Computed values

## Na3NbO8 (I-42m), +2% biaxial strain in the (001) plane
PW91 results
calculated minimum direct band gap: 2.724 eV

## BaLaGaO4 (I4mm, No. 107), -3% uniaxial strain along [001]
r²SCAN results
calculated minimum direct band gap: 3.704 eV

## indium(III) oxide (R3m, No. 160)
LAK results
calculated minimum direct band gap: 1.763 eV
measured: In2O3 (Ia-3): optical gap 3.75 eV (undoped)

## Cs2HgS2O6 (R-3m, No. 166)
HSE06@PBE results
calculated minimum direct band gap: 3.440 eV

## Cs2PdC2 (P-3m1, No. 164)
HSE06@PBE results
calculated minimum direct band gap: 2.776 eV

## Ca2ZrTiO6 (P4mm, No. 99)
GW (G₀W₀@PBE) results
calculated minimum direct band gap: 4.990 eV

## wurtzite zinc oxide (P63mc, No. 186), at 20 GPa
GW (G₀W₀@LDA) results
calculated minimum direct band gap: 2.624 eV
measured: ZnO (P63mc) at ambient pressure: band gap 3.2 eV (bulk)

## STO (P4mm, No. 99)
GW (G₀W₀@LDA) results
calculated minimum direct band gap: 3.867 eV
measured: SrTiO3 (cubic perovskite): smallest direct gap 3.75 eV (Γ-Γ)

## ScZnInO4 (R3m, No. 160), -0.8% uniaxial strain along [11-20]
PBE0 results
calculated minimum direct band gap: 4.213 eV

## Sc3Y2Al3N8 (Cm, No. 8)
B3LYP results
calculated minimum direct band gap: 2.800 eV

## ordered Ga0.5Al0.5Sb (R3m, No. 160)
GW (G₀W₀@PBE) results
calculated minimum direct band gap: 0.635 eV

## half-Heusler LiMgAs, +1.5% uniaxial strain along [001]
GW (G₀W₀@PBE) results
calculated minimum direct band gap: 2.452 eV

## lanthanum copper oxyselenide (P4/nmm, No. 129), -1.5% biaxial strain in the (110) plane, other dimensions held
PBEsol0 results
calculated minimum direct band gap: 3.283 eV
measured: unstrained LaCuOSe (P4/nmm): band gap 2.8 eV (powder, diffuse reflectance absorption edge)

## CdBi4Te7 (P-3m1, No. 164)
rev-vdW-DF2 results
calculated minimum direct band gap: 0.282 eV

## Hf3SiO8 (Immm, No. 71), -0.75% biaxial strain in the (100) plane
HSE06@PBE results
calculated minimum direct band gap: 4.620 eV

## zincblende cadmium telluride (F-43m, No. 216), +1.2% biaxial strain in the (001) plane
PBE+D3(BJ) results
calculated minimum direct band gap: 0.577 eV
measured: unstrained CdTe (F-43m): band gap 1.47 eV (300 K)